| formula | symmetry | system | method | remark | atomic volume [Å^3/atom] | experimental value |
|---|---|---|---|---|---|---|
| C2 Cr3 N3 Ta2 | P3m1, no. 156 | ε_biax = -1.5% in the (0001) plane | PET-OMAD-S (machine-learned potential) | - | 9.0 | - |
| Ge3 Si1 | P-4m2, no. 115 | - | GGA-PBEsol | - | 22.0 | - |
| Pb2 Te3 | C2/c, no. 15 | - | PET-OMAD-S (machine-learned potential) | - | 32.9 | - |
| C1 Sr3 | Cmme, no. 67 | - | GGA-PBEsol | - | 34.5 | - |
| Al2 Cu4 Ni1 | R-3m, no. 166 | - | GGA-PBEsol | - | 12.1 | - |
| Hg3 Mg1 Te4 | P-43m, no. 215 | - | r²SCAN0 | - | 34.3 | - |
| As1 In4 N1 P2 | Pmm2, no. 25 | - | GGA-PBEsol | - | 23.1 | - |
| O5 Pd1 Ra1 Sr2 | Immm, no. 71 | uniaxially strained by +1.6% along [010] | r2SCAN meta-GGA | - | 15.8 | - |
| Nb3Ru | Cmcm | +2% biaxial strain in the (001) plane | r2SCAN meta-GGA | - | 17.0 | - |
| Ag3 Ba3 Cd2 Ge6 In1 | F222, no. 22 | - | PET-MAD-S 1.6 (machine-learned potential) | - | 23.9 | - |
| Ag1 Cu1 Ga1 Y1 | F-43m, no. 216 | - | DFT-LDA | - | 16.9 | - |
| defect chalcopyrite HgIn2Te4 | I-4 | - | PBEsol+D3 | - | 33.3 | volume = 33.81 Å³/atom (diffraction) |
| Ni2CuSn | Fm-3m | +2% uniaxial strain along [110] | GGA-PBEsol | - | 12.8 | unstrained Ni2CuSn (Fm-3m): volume = 13.05 Å³/atom (diffraction) |
| Pd3 Sc2 Y1 | P4/mmm, no. 123 | ε_biax = -1.6% in the (001) plane | GGA-PBEsol | - | 18.1 | - |
| Co6 Mn5 Pt1 | Cmmm, no. 65 | - | MACE-MPA-0 (machine-learned potential) | - | 12.2 | - |
| Co1 Re1 S4 | Cmmm, no. 65 | - | DFT-LDA | - | 16.0 | - |
| Rb2PdSSe | C2/m | C2/m order with 50% unlike pairs | PET-MAD-S 1.6 (machine-learned potential) | - | 27.8 | - |
| Mn3 Nb2 V1 | P6_3/mmc, no. 194 | 120° magnetically ordered state | rVV10 | doubtful | 13.9 | - |
| Cr3 Hf2 N7 Ti2 | R3m, no. 160 | external pressure of 12 GPa | GGA-PBEsol | - | 9.1 | - |
| C4 Co1 Li1 O4 | P-43m, no. 215 | external pressure of 6 GPa | GGA-PBEsol | - | 15.2 | - |
| CSe2 | Pa-3 | - | r²SCAN+D3(BJ) | - | 30.0 | - |
| Sr2PtHg | R3m | - | GGA-PBEsol | - | 34.8 | - |
| Ba1 Sb1 | P-62m, no. 189 | - | r²SCAN+D4 | - | 43.2 | - |
| Ag2 Ce1 N2 | P-3m1, no. 164 | ε_biax = +2.4% in the (0001) plane | r²SCAN+D3(BJ) | - | 15.1 | - |